Simulation summary

formula	space group	case	theory	result	experimental value
strontium magnesium phosphide Sr2MgP2	Ibam	-	DFT-HSE06	net magnetic moment 0.00 μB per atom	-
potassium barium oxide K4BaO3	Cm	-	DFT-r2SCAN	density 3.02 g/cm³; energy above competing phases 62 meV/atom; cohesive energy 3.25 eV/atom	-
aluminium arsenite	Pnma	-	r2SCAN+D4	volume 9.8 Å³ per atom	-
cobalt iron aluminum oxide Co2Fe3AlO8	R3m	-	r2SCAN+U	calculated band gap 1.01 eV	-
NiPdSi	Pnma	no spin	DFT-r2SCAN	formation energy -0.63 eV per atom	-
calcium scandium zirconium nitride CaSc2ZrN4	I4/mmm	-	DFT-r2SCAN	bulk modulus 194 GPa; shear modulus 151 GPa; Young's modulus 361 GPa	-
Li2Ba6Cd2S9	P3m1	-	r2SCAN+rVV10	density 4.19 g/cm³; energy above competing phases 89 meV/atom; cohesive energy 4.36 eV/atom	-
TcMnB	P6222	-	DFT-r2SCAN	density 8.46 g/cm³; energy above competing phases -16 meV/atom; cohesive energy 5.59 eV/atom; states at Fermi level 0.32 per eV per atom	-
vanadium rhenium chloride VReCl6	R3	-	r2SCAN+rVV10	density 4.19 g/cm³; energy above competing phases 25 meV/atom; cohesive energy 3.88 eV/atom	-
quadruple perovskite CaCu3Fe4O12	Im-3	-	r2SCAN+U	density 5.42 g/cm³; energy above competing phases 44 meV/atom; states at Fermi level 0.20 per eV per atom	-
intermetallic CaPt	Pm-3m	-	DFT-PBE	formation energy -0.84 eV per atom	-
intermetallic Mn4Al	P213	-	DFT-r2SCAN	net magnetic moment 0.00 μB per atom	-
CsSbS2	Pbcn	-	r2SCAN+rVV10	density 3.76 g/cm³; cohesive energy 3.28 eV/atom	-
chromium vanadium fluoride CrVF5	C2/c	-	r2SCAN+U+rVV10	volume 12.1 Å³ per atom	-
rubidium tetrafluoroaurate(III)	Pm-3m	-	DFT-r2SCAN	density 3.70 g/cm³; cohesive energy 3.19 eV/atom	RbAuF4 (KBrF4 type, I4/mcm): density = 5.25 g/cm³ (powder, X-ray density)
lutetium silver fluoride Lu11Ag9F42	P-6	-	DFT-HSE06	calculated band gap 4.68 eV	-
potassium tin iodide KSn2I5	I4/mcm	-	DFT-HSE06	calculated band gap 2.00 eV	-
SiH2Te	P21/c	-	r2SCAN+D4	calculated band gap 2.29 eV	-
intermetallic CaRhBi	Pnma	-	DFT-r2SCAN	density 8.43 g/cm³; energy above competing phases -18 meV/atom; cohesive energy 3.92 eV/atom; states at Fermi level 0.51 per eV per atom	-
cobalt phosphosulphide	Pca21	-	DFT-HSE06	calculated least direct gap 2.55 eV	-
KRa2IO6	C2/m	-	DFT-r2SCAN	calculated band gap 3.63 eV	-
bismuth manganese selenide Bi2Mn2Se5	P-3m1	-	DFT-r2SCAN	density 6.63 g/cm³; energy above competing phases 33 meV/atom; cohesive energy 3.25 eV/atom	-
barium nickel fluoride Ba2NiF6	I4/mmm	-	r2SCAN+rVV10	net magnetic moment 0.00 μB per atom	-
Li3VO4	P-43m	-	DFT-HSE06	calculated band gap 5.55 eV	Li3VO4 (Pmn21): optical gap = 3.87 eV (single crystal, UV-visible transmission edge)
zinc manganese selenide ZnMnSe2	P-4m2	-	DFT-r2SCAN	net magnetic moment 0.00 μB per atom	-
zinc molybdenum oxide	C2221	-	DFT-r2SCAN	calculated band gap 4.86 eV	ZnMoO4 (P2/c): optical gap = 3.17 eV (at an unstated temperature, by optical absorption, on a powder of microcrystals)
UPS	I4/mmm	-	r2SCAN+rVV10	formation energy -1.45 eV per atom	-
alpha-NaAlO2	R-3m	-	r2SCAN+rVV10	bulk modulus 153 GPa	-
cesium lead iodide Cs2PbI4	I4/mmm	-	r2SCAN+rVV10	net magnetic moment 0.00 μB per atom	-
Mn2Co4InSb	P4/mmm	-	DFT-r2SCAN	lead of parallel spins over the best other order 78 meV per magnetic atom	-
cesium potassium iron selenide Cs3KFeSe3	P31c	-	r2SCAN+rVV10	volume 37.8 Å³ per atom	-
calcium titanium oxide CaTi2O4	Cmcm	compare: mixture	BEEF-vdW	formation energy in BEEF-vdW -2.968 eV per atom; spread of the formation energy over BEEF-vdW's ensemble 0.318 eV per atom; spread of the energy above the mixture of its competing phases 23 meV per atom; share of the ensemble in which it lies below the mixture of its competing phases 10 %	-